{"compound": "α-lead fluoride", "measured": "PbF2 (cubic, Fm-3m): band gap = 5.0 eV", "method": "HSE06@PBE", "theoretical Eg (direct) [eV]": 5.771}
{"compound": "GaCsSe₃", "space_group": "P2₁/c", "method": "vdW-DF-cx", "remark": "doubtful: it includes the strain energy of another functional's geometry", "heat of formation [eV per atom]": -0.88}
{"compound": "SnSi₄Ge₅", "space_group": "Cm", "system": "B at the Si position (B_Si) (site 4 of 4), substituted fraction x = 1/12", "method": "DFT (PBEsol)", "energy of substitution [eV]": 0.77}
{"compound": "VMoS₄", "space_group": "P6̄m2", "system": "neutral vanadium vacancy (Vac_V), supercell size: 24 atoms, reference: pure elements", "method": "MACE-MPA-0 (machine-learned potential)", "remark": "doubtful: it includes the strain energy of another functional's geometry", "energy of formation [eV]": 4.76}
{"compound": "Bi4Sb4S6TeSe5", "space_group": "Pm", "method": "MACE-MPA-0+D3(BJ) (machine-learned potential)", "cell volume per atom [Å^3/atom]": 26.5}
{"compound": "Zr₂Hf₅N₇", "space_group": "C2/m", "system": "O at the N position (O_N) (site 3 of 4), doped with 14.3% oxygen", "method": "DFT (PBE)", "a-axis lattice constant [Å]": 14.05, "b lattice parameter [Å]": 3.216, "unit-cell parameter c [Å]": 7.906, "average distance from the impurity site to the 6 nearest atoms [Å]": 2.348, "volume change per atom [%]": 0.288}
{"compound": "Ti", "system": "(11-20) film, about 7 Å thick, with Ni for the outermost Ti", "method": "DFT (PBE)", "density of electronic states g(E) within roughly 0.2 eV on either side of the Fermi level [states/eV per atom]": 0.988}
{"compound": "HfTi₂CN₂", "space_group": "P3̄m1", "method": "MACE-MPA-0 (machine-learned potential)", "heat of formation [eV per atom]": -1.52}
{"compound": "TaVC₂", "space_group": "P6̄", "method": "DFT (PBEsol)", "cell volume per atom [Å^3/atom]": 10.5}
{"compound": "Ni₂Rh₂PtRu", "space_group": "C2/m", "method": "DFT (PBE)", "remark": "doubtful: it includes the strain energy of another functional's geometry", "heat of formation [eV per atom]": 0.08}
{"compound": "InCuNa₂P₂", "space_group": "P4̄m2", "system": "(001) surface, 14.2 Å thin film", "method": "DFT-LDA", "remark": "doubtful: it includes the strain energy of another functional's geometry", "specific surface energy [J m-2]": 0.36}
{"compound": "WTaO4", "space_group": "P-421m", "system": "Cl substituting for O (next to 2 Ta and 1 W), 1 in 16", "method": "r2SCAN meta-GGA", "energy of substitution [eV]": 3.58}
{"compound": "PbMgI₄", "space_group": "P3̄m1", "method": "PBE+D3", "theoretical maximum gap around the Fermi energy [eV]": 2.413, "theoretical E_LUMO − E_HOMO [eV]": 2.413}
{"compound": "MoO3", "space_group": "Pm-3m", "measured": "MoO3 (Pnma): volume = 12.69 Å³/atom (diffraction)", "method": "CHGNet 0.3.0 (machine-learned potential)", "cell volume per atom [Å^3/atom]": 14.2}
{"compound": "ZrSSe", "space_group": "P6₃mc", "method": "r²SCAN+rVV10", "remark": "doubtful", "density of electronic states g(E) within roughly 0.4 eV on either side of the Fermi level [states/eV per atom]": 0.155}
{"compound": "MoSiC₂", "space_group": "P4̄m2", "system": "Nb at the Mo position (Nb_Mo), substituted fraction x = 1/8", "method": "DFT (PBEsol)", "a-axis lattice constant [Å]": 3.123, "unit-cell parameter c [Å]": 4.790, "average distance from the impurity site to the 4 nearest atoms [Å]": 2.077, "volume change per atom [%]": 0.496}
{"compound": "Na2AgBi3S6", "space_group": "P-1", "system": "neutral Ag-on-Na antisite, 24-atom cell", "method": "HSE06@PBE", "remark": "doubtful: the step to a band edge, which was taken from another method's bands, may not hold here", "theoretical maximum gap around the Fermi energy [eV]": 1.579, "theoretical E_LUMO − E_HOMO [eV]": 1.579}
{"compound": "FeScBi₂O₆", "space_group": "R3", "method": "DFT (PBEsol)", "magnetic moment per atom [μB/atom]": 0.50}
{"compound": "HgMgS₂", "space_group": "P4/mmm", "system": "(110) surface, 10.9 Å thin film", "method": "DFT-LDA", "work function φ [eV]": 5.31}
{"compound": "ZnTe (zinc telluride)", "space_group": "P6₄22", "system": "(101̄0) surface, 9.9 Å thin film", "measured": "ZnTe (zincblende, F-43m): electron affinity = 3.53 eV", "method": "DFT (PBE)", "electron affinity χ [eV]": 3.79}
{"compound": "CuBiSeO", "space_group": "P4/nmm", "measured": "band gap = 0.8 eV (tetragonal ZrCuSiAs type, powder, 300 K, UV-Vis diffuse reflectance)", "method": "HSE06 hybrid DFT", "theoretical maximum gap around the Fermi energy [eV]": 1.105, "theoretical E_LUMO − E_HOMO [eV]": 1.105}
{"compound": "SnGeSi2O8", "space_group": "P1", "method": "HSE06 hybrid DFT", "remark": "doubtful: it includes the strain energy of another functional's geometry", "energy relative to the composition-weighted average of GeSiO₄ and SnSiO₄ in their C2 forms [meV atom⁻¹]": -6.768}
{"compound": "Cu₅W", "space_group": "P6₃22", "system": "(101̄0) surface, 11.7 Å thin film", "method": "r2SCAN meta-GGA", "remark": "doubtful: it includes the strain energy of another functional's geometry", "specific surface energy [J m-2]": 2.26}
{"compound": "Sn₂Ag", "space_group": "I4/mmm", "method": "DFT (PBEsol)", "heat of formation [eV per atom]": 0.00}